Simulation summary

| compound | space group | case | theory | remark | result | measured |
|---|---|---|---|---|---|---|
| h-BN | - | - | rev-vdW-DF2 | - | bulk modulus 139 GPa | bulk modulus 36.5 GPa (hexagonal (graphite-like), 300 K) |
| Bi4GeTe7 | P-3m1 | at 2 GPa | rVV10 | - | lattice constant a 4.397 Å; lattice constant c 23.74 Å; density 7.526 g/cm³; mean distance to the nearest neighbour 3.091 Å; shortest distance from Te to its first shell of neighbours 3.032 Å; longest distance from Te to its first shell of neighbours 3.282 Å | Bi4GeTe7 (P-3m1) at ambient pressure: a = 4.36, c = 23.92 Å (powder XRD); Bi4GeTe7 (hexagonal, P-3m1) at ambient pressure: density 7.61 g/cm³ |
| Pd3Cd3As2 (palladium cadmium arsenide) | Pm | - | DFT-PBE | - | density of states at the Fermi level 0.436 states/eV per atom | - |
| BIn3N4 | P3m1 | - | HSEsol | - | theoretical smallest direct gap 0.963 eV | - |
| CrB-type CaSi | Cmcm | - | DFT-PBEsol | doubtful | mean Fermi velocity 3.426 10⁵ m/s | - |
| rhombohedral KNbO3 | R3m | - | PBE0@PBE | - | theoretical band gap 4.96 eV | - |
| TaWC2 (tantalum tungsten carbide) | R-3m | +3.6% uniaxial strain along [0001], other dimensions held | DFT-PBE | - | density of states within about 0.2 eV of the Fermi level 0.397 states/eV per atom; mean Fermi velocity 7.335 10⁵ m/s; energy relative to the unstrained cell 23.27 meV/atom; uniaxial stress, positive in tension 18.47 GPa | - |
| cubic CdO6Sr2W | - | at 2 GPa | DFT-PBE | - | electron effective mass 2.18 electron masses | - |
| TiSnPt2S8 | C2/m | - | DFT-PBE | - | hole mass (harmonic mean over directions) 0.854 m_e | - |
| Ge2HfO6Ti | I4mm | - | MACE-MPA-0 (machine-learned potential) | - | volume 13.6 Å³ per atom | - |
| coesite (O2Si) | C2/c | -4.5% biaxial strain in the (001) plane, other dimensions held | DFT-PBEsol | - | energy relative to the unstrained cell 35.48 meV/atom; mean in-plane stress, positive in tension -12.03 GPa | - |
| MgMnOSe | Pm | -1% biaxial strain in the (010) plane | DFT-PBE | - | longest distance from Mg to its first shell of neighbours 2.200 Å; strain normal to the (010) plane 0.592 % | - |
| LaMn2Ge2 (lanthanum manganese germanide) | I4/mmm | spins ferromagnetic | DFT (r2SCAN) | - | density of states within about 0.4 eV of the Fermi level 0.734 states/eV per atom; spin polarisation near the Fermi level -12.19 %; largest spin moment on one atom 3.351 μB | LaMn2Ge2 (I4/mmm): ordered moment 3 μB (for Mn, 2 K, neutron diffraction) |
| YGaAl2N4 (yttrium gallium aluminum nitride) | P3m1 | - | PET-OMat-S+D3(BJ) (machine-learned potential) | - | volume 12.4 Å³ per atom | - |
| Pb3HfTi2O9 (lead hafnium titanium oxide) | P-3m1 | - | MACE-MPA-0 (machine-learned potential) | - | formation energy -2.53 eV per atom | - |
| intermetallic Ti2CoAl | P4/mmm | - | DFT-PBEsol | - | volume 14.0 Å³ per atom | - |
| C3Ge5 | Pm | at 3 GPa | DFT-PBEsol | - | density of states within about 0.2 eV of the Fermi level 0.297 states/eV per atom | - |
| MgCuO2 (magnesium copper oxide) | P4mm | - | PBE+D3(BJ) | - | volume 10.0 Å³ per atom | - |
| InS4SbTl2 | I-42m | - | PET-OMAD-S (machine-learned potential) | - | volume 26.9 Å³ per atom | - |
| Ag5Cl2PS4 | Amm2 | +1% uniaxial strain along [001] | DFT (r2SCAN) | - | theoretical smallest direct gap 2.132 eV | - |
| BiGe2Sb3Te8 | Cm | +3% uniaxial strain along [010] | DFT-PBEsol | - | volume 29.4 Å³ per atom | - |
| AsGaInN | R3m | at 2 GPa | optB88-vdW | - | density of states within about 0.2 eV of the Fermi level 0.240 states/eV per atom | - |
| BaCuFeO5Y | P4mm | +2.4% biaxial strain in the (001) plane, other dimensions held | DFT-PBEsol | - | magnetic moment 0.50 μB per atom | - |
| Hf2ZrTiO8 (hafnium zirconium titanium oxide) | C222 | +1% biaxial strain in the (001) plane | DFT-PBEsol | - | energy relative to the unstrained cell 1.467 meV/atom; mean in-plane stress, positive in tension 1.826 GPa | - |
| NbO8ScSi2 | I-4m2 | - | TASK | - | electron effective mass 2.44 electron masses | - |
| PbSi5 (lead silicide) | C2/m | +2% biaxial strain in the (010) plane | DFT-PBEsol | - | longest distance from Pb to its first shell of neighbours 2.685 Å; strain normal to the (010) plane -1.311 % | - |
| YLuO3 (yttrium lutetium oxide) | P3m1 | - | AM05 | - | bulk modulus 154 GPa | - |
| ClGe2N | - | nanosheet, +1% biaxial strain in its plane | HSE06@PBE | - | theoretical band gap 1.21 eV | - |
| Y2Sc3N5 (yttrium scandium nitride) | Immm | - | DFT (r2SCAN) | without LO-TO splitting | highest zone-center phonon 641 cm⁻¹ | - |
| intermetallic AgAuSn6Bi2 | C2 | - | r2SCAN+rVV10 | - | theoretical band gap 0.00 eV | - |
| intermetallic Mg3Cd5 | P3m1 | -1.5% uniaxial strain along [1-100] | DFT-PBEsol | - | volume 21.0 Å³ per atom | - |
| cubic perovskite CaO3V | - | at 9 GPa | DFT (LDA) | doubtful | magnetic moment 0.00 μB per atom | - |